Volume: calculated and measured

K4In2Si8O21 (P21/c): calculated: DFT-r2SCAN 14.55 Å³/atom | experiment: 14.46 Å³/atom (296 K, diffraction)
AuCu3-type YPt3: calculated: BLYP 18.61 Å³/atom; DFT-PBEsol 16.76 Å³/atom; DFT-PBE 17.49 Å³/atom; DFT-r2SCAN 17.19 Å³/atom; DFT (LDA) 16.37 Å³/atom | experiment: 16.93 Å³/atom (diffraction); 16.84 Å³/atom (diffraction)
K3CdB5O10 (P21/c): calculated: PBE+D3 14.04 Å³/atom; r2SCAN+D4 13.27 Å³/atom; DFT-r2SCAN 13.47 Å³/atom; r2SCAN+D3 13.18 Å³/atom; rev-vdW-DF2 13.69 Å³/atom | experiment: 13.75 Å³/atom (296 K, diffraction)
coffinite (USiO4): calculated: DFT-PBEsol 12.55 Å³/atom; SevenNet-l3i5 (machine-learned potential) 12.93 Å³/atom; r2SCAN+U 12.79 Å³/atom; DFT-r2SCAN 12.74 Å³/atom | experiment: 12.77 Å³/atom (diffraction)
GeSe (Pnma): calculated: PET-OMAD-S (machine-learned potential) 21.8 Å³/atom; DFT-PBEsol 21.67 Å³/atom | experiment: 22.57 Å³/atom (diffraction); 22.91 Å³/atom (diffraction)
Ba2Sc2(B2O5)(BO3)2 (C2/c): calculated: DFT-r2SCAN 12.33 Å³/atom | experiment: 12.30 Å³/atom (diffraction)
Na3NpO4(OH)2 (Fdd2): calculated: DFT-r2SCAN 12.65 Å³/atom | experiment: 12.71 Å³/atom (100 K, diffraction)
CdC6O4N10H8 (C2/c): calculated: r2SCAN+rVV10 10.17 Å³/atom | experiment: 10.58 Å³/atom (193 K, diffraction)
K2MnSe2 (Ibam): calculated: DFT-r2SCAN 30.05 Å³/atom; r2SCAN+rVV10 29.34 Å³/atom; DFT-HSE06 30.8 Å³/atom; DFT-PBE 30.36 Å³/atom | experiment: 30.44 Å³/atom (diffraction)
α-Dy2Si2O7: calculated: DFT-r2SCAN 11.89 Å³/atom | experiment: 12.03 Å³/atom (293 K, diffraction)
KMnF4·H2O (C2/c): calculated: r2SCAN+U 11.82 Å³/atom | experiment: 12.18 Å³/atom (diffraction); 11.75 Å³/atom (diffraction)
HfCo2 (Fd-3m): calculated: DFT-PBE 13.51 Å³/atom; TPSS 13.06 Å³/atom; DFT (LDA) 12.52 Å³/atom; DFT-r2SCAN 13.04 Å³/atom; DFT-PBEsol 12.93 Å³/atom | experiment: 13.68 Å³/atom (diffraction)